DFT results

HSE06 hybrid DFT gives Ca<sub>2</sub>Bi<sub>2</sub>O<sub>5</sub> (#2) a computed energy band gap of 3.68 eV.
r2SCAN meta-GGA gives GaHf<sub>3</sub>N<sub>2</sub> (#194) a crystallographic density D<sub>x</sub> of 12.44 g/cc, an energy relative to the most stable decomposition products of 52 meV atom⁻¹, a cohesive energy per atom of 6.68 eV atom⁻¹ and a Fermi-level density of states of 0.36 per eV per atom.
r2SCAN+rVV10 predicts that Sc3SbTe2 (R-3m) has a color coordinate difference a* − b* of 9.1.
r2SCAN meta-GGA gives W<sub>2</sub>Si (#140) a volume per atom of 14.4 Å^3/atom.
r2SCAN meta-GGA gives the Zn<sub>4</sub>TeSe<sub>2</sub>S (11-23) surface (#160) a surface energy σ of 0.46 J/m^2.
As measured, AgZnPS4 (Pna21) has a density of 3.829 g/cm³ (orthorhombic, calculated from X-ray cell). r2SCAN meta-GGA gives AgZnPS<sub>4</sub> (#33) a crystallographic density D<sub>x</sub> of 3.77 g/cc, an energy relative to the most stable decomposition products of -11 meV atom⁻¹ and a cohesive energy per atom of 3.26 eV atom⁻¹.
r2SCAN meta-GGA gives MgHf<sub>3</sub>N<sub>4</sub> (#221) a G of 191 GPa and a Young modulus of 460 GPa.
r2SCAN meta-GGA gives SrCaZn<sub>3</sub> (#63) a 300 K resistivity of 8-nm-wide square nanowires calculated with the r²SCAN functional of 28.9 uOhm cm.
r2SCAN, with independent particles gives Dy<sub>2</sub>Fe<sub>14</sub>Al<sub>3</sub> (#166) an extinction coefficient k of the film at 248 nm of 1.91 and a refractive index n of the film at 248 nm of 1.44.
the Boltzmann equation for a metal (r2SCAN, scaled by Ziman's formula, with PBEsol's spin-orbit correction) predicts that Sc<sub>4</sub>HfN<sub>4</sub> (#87) has a phonon-limited electrical resistivity at 77 K from the Ziman formula of 1.36 uOhm cm.
phonons alone in r2SCAN, at 300 K gives Tm<sub>4</sub>HgS<sub>2</sub> (#63) an electron MFP at 300 K from r²SCAN of 3.6 nm.
r2SCAN+rVV10 predicts that Cd<sub>2</sub>ZnTe<sub>3</sub> (#44) has a crystallographic density D<sub>x</sub> of 5.77 g/cc, an energy relative to the most stable decomposition products of 6 meV atom⁻¹ and a cohesive energy per atom of 2.49 eV atom⁻¹.
r2SCAN+rVV10 predicts that NaFeAlH<sub>6</sub> (#149) has a crystallographic density D<sub>x</sub> of 2.37 g/cc, an energy relative to the most stable decomposition products of -48 meV atom⁻¹ and a cohesive energy per atom of 2.86 eV atom⁻¹.
r2SCAN meta-GGA gives pyrite-type RuSe<sub>2</sub> a total magnetic moment per atom of 0.00 Bohr magnetons per atom.
Experimentally, Au6Hg5 (P63/mcm) has a volume of 19.54 Å³/atom (diffraction). r2SCAN meta-GGA gives Au6Hg5 (P63/mcm) a volume per atom of 20.4 Å^3/atom.
Meep, on r2SCAN with the gap of HSE06 predicts that Sr6N3ClF2 (P-3m1) has a polarization extinction ratio (PER) of the wire grid at 193 nm of 17.3 dB and an optical transmission through the wire-grid polarizer (WGP) at 193 nm of 34 %.
derived from AMSET without the carriers' screening of phonons (r2SCAN's bands fitted to HSE06's, with spin-orbit coupling), and from the phonons' Boltzmann equation (r2SCAN+rVV10) predicts that BiGa2S4 (P4/nnc) has a peak n-type ZT at 900 K with the lattice thermal conductivity scaled from 300 K of 0.052.
HSE06 hybrid DFT gives Cd2SnSiAs4 (I-4) a computed energy band gap of 0.92 eV.
r2SCAN's bands fitted to HSE06's (with spin-orbit coupling) gives CsCuO<sub>2</sub> (#63) a band gap used in the calculation (HSE06 with spin-orbit coupling) of 2.98 eV.
r2SCAN meta-GGA predicts that Cd<sub>5</sub>SeS<sub>4</sub> (#160) has a lattice thermal conductivity along the most conductive direction at 300 K (BTE, r2SCAN) of 8.39 W/(m K).
DD-RSH-CAM with spin-orbit coupling gives HfGeO<sub>4</sub> (#88) a computed lowest direct band-to-band transition energy minus band gap in DD-RSH-CAM of 0.05 eV.
r2SCAN meta-GGA gives Sc2GeTe4 (C2/m) a crystallographic density D<sub>x</sub> of 5.33 g/cc, an energy relative to the most stable decomposition products of 49 meV atom⁻¹ and a cohesive energy per atom of 4.00 eV atom⁻¹.
r2SCAN+rVV10 predicts that Hg<sub>4</sub>TeSe<sub>3</sub> (#31) has a photon-energy span of the hyperbolic band of 0.00 eV, a C* (CIE L*C*h) of 4, a L* of 63, a CIELAB a* of 2, a CIELAB yellow-blue coordinate b* of -3 and a solar absorptance α<sub>s</sub> (flat surface) of 69 %.
r2SCAN with the gap of G₀W₀@r2SCAN, with independent particles predicts that antifluorite Mg2Sn (Fm-3m) (gap: G0W0, wavelength: 365, period: 100, width: 30, height: 150) has a refractive index n of the film at 365 nm of 2.63 and an extinction coefficient k of the film at 365 nm of 4.54.
r2SCAN meta-GGA predicts that CaTiPd6 (P4/mmm) has an E<sub>form</sub> of -0.60 eV atom⁻¹.
r2SCAN meta-GGA gives La<sub>2</sub>ZrO<sub>5</sub> (#62) an ε<sub>s</sub> of 27.3.
Meep, on r2SCAN predicts that Nb<sub>4</sub>Cr<sub>2</sub>Si<sub>5</sub> (#72) has a polarization extinction ratio (PER) of the wire grid at 365 nm of 36.7 dB and an optical transmission through the wire-grid polarizer (WGP) at 365 nm of 64 %.
anisotropic Eliashberg theory in PBEsol gives Tb3ReB7 (Cmcm) a T<sub>c</sub> (aniso. Eliashberg) of 3.9 K.
r2SCAN with independent particles and HSE06's gap, at 589 nm predicts that calcium-ferrite-type CaGa<sub>2</sub>O<sub>4</sub> (#62) (gap: HSE06, wavelength: 589, thickness: 500) has a real part of the refractive index at 589 nm (provided the direct gap exceeds the photon energy) of 1.934 and a birefringence Δn at 589 nm for a photon energy below the direct gap of 0.026.
HSE06 hybrid DFT gives ScAlO<sub>3</sub> perovskite (#62) a phonon thermal conductivity along a at 300 K from the BTE with HSE06 force constants of 10.83 W/(m K), a BTE-calculated LTC along the b axis at 300 K using HSE06 of 10.09 W/(m K), a c-axis lattice thermal conductivity at 300 K from the Boltzmann transport equation with HSE06 of 11.67 W/(m K), a phonon mean free path at 50% cumulative lattice thermal conductivity at 300 K (BTE, HSE06) of 38.3 nm, an average isotopically pure lattice thermal conductivity at 300 K (BTE, HSE06) of 10.90 W/(m K) and a 4-phonon scattering normalised by total scattering for heat-transporting modes at 300 K (phonon Boltzmann equation, HSE06 hybrid DFT) of 8.0 %.
r2SCAN+rVV10 gives TiTaMo (#12) a bulk elastic modulus of 193 GPa.
BSE on r2SCAN gives In<sub>5</sub>As<sub>3</sub>S<sub>3</sub> (#25) a S K-edge linear dichroism of 0.23 Mb and a BSE core-exciton binding energy of the first S K-edge peak of -0.9 eV.